DFT results

1. trigonal ZrTiWN3 (space group #156): MACE-MPA-0 (machine-learned potential) lowest optical phonon frequency at Γ (imaginary shown as negative) 68.45 1/cm
2. orthorhombic SnSi3C2Ge2 (space group #38): PET-OMat-S (machine-learned potential) E_f 0.41 eV/atom
3. tetragonal TaAs (space group #109), biaxial ε_∥ = -3%, (110) plane: PET-OMat-S (machine-learned potential) E_strained − E_unstrained 44.29 meV atom⁻¹, avg. in-plane stress (+ = tension) -14.25 GPa
4. tetragonal Na2PdH4 (space group #139): HSE06@PBE computed min. direct gap 3.454 eV
5. 10H-ZnS (space group P63mc), +2.4% uniaxial strain along [0001]: DFT-PBE average Poisson strain -0.522 %
6. orthorhombic InGaPSb (space group #25): DFT-PBEsol E_f -0.12 eV/atom
7. rhombohedral Sb (space group R-3m), -0.75% uniaxial strain along [1-100]: DFT (r2SCAN) (remark: without LO-TO splitting) highest optical phonon frequency at Γ 158 1/cm; vs expt.: Sb (R-3m): highest zone-centre phonon = 150 cm⁻¹ (at room temperature, by Raman spectroscopy, on crystalline antimony of 99.999% purity)
8. MnCdCl4, sheet: vdW-DF computed band gap 2.29 eV
9. rhombohedral Bi: rSCAN (remark: doubtful) density of states within about 0.2 eV of the Fermi energy 0.062 states/eV per atom
10. SnO, 2D slab: DFT-PBE (remark: doubtful) hole conductivity effective mass (directional harmonic mean) 5.474 m₀
11. YSiGeNbS8 (space group I-4m2): DFT (LDA) cell length a 8.253 Å, cell length c 7.404 Å, density ρ 3.549 g/cm³, average nearest-neighbour interatomic distance 2.241 Å, minimum first-shell distance around Nb 2.540 Å, longest Nb bond length in the first coordination shell 2.599 Å
12. monoclinic SrPbZrHfO6 (space group #6): DFT-PBE E_f -2.94 eV/atom
13. SnSSe, sheet: DFT-PBEsol electron effective mass 0.33 m₀
14. tetragonal NaLaMoO5 (space group #129): DFT-PBEsol computed min. direct gap 3.102 eV
15. WO3 (space group Pm-3m), +0.8% uniaxial strain along [001]: WC lowest optical phonon frequency at Γ (imaginary shown as negative) -296.5 1/cm
16. NaLi2H3 (space group P-3m1), -2% uniaxial strain along [11-20]: DFT-PBE volume 9.9 A^3/atom
17. BaPbHf2O6 (space group I-42m): DFT-PBE density ρ 9.134 g/cm³, average nearest-neighbour interatomic distance 2.232 Å, cell length a 5.881 Å, cell length c 8.383 Å, avg. NN distance at the Pb site (12 neighbors) 2.951 Å
18. Li2NbOsS6 (space group R3): SCAN density of states within about 0.2 eV of the Fermi energy 0.613 states/eV per atom
19. TaBiP2O10 (space group Pm): MACE-MPA-0 (machine-learned potential) (remark: without LO-TO splitting) highest optical phonon frequency at Γ 1189 1/cm
20. cubic Sr2HfTiO6 (space group #225), biaxial ε_∥ = +1.6%, (001) plane: DFT-PBE (remark: doubtful) hole conductivity effective mass (directional harmonic mean) 1.288 m₀, E_strained − E_unstrained 6.906 meV atom⁻¹
21. Li8HfO6 (space group R-3), at 12 GPa: HSE06@PBE computed band gap 7.53 eV
22. Y2HgSe4 (space group P3m1), at 1.5 GPa: DFT-PBE volume 33.3 A^3/atom
23. rhombohedral SnCd4SeTe4 (space group #160): DFT (LDA) volume 25.7 A^3/atom
24. Li2TaNbO6 (space group R3), at 6 GPa: DFT-PBEsol cell length a 5.131 Å, cell length c 13.67 Å, density ρ 6.133 g/cm³, average nearest-neighbour interatomic distance 1.925 Å, minimum first-shell distance around Ta 1.898 Å, longest Ta bond length in the first coordination shell 2.079 Å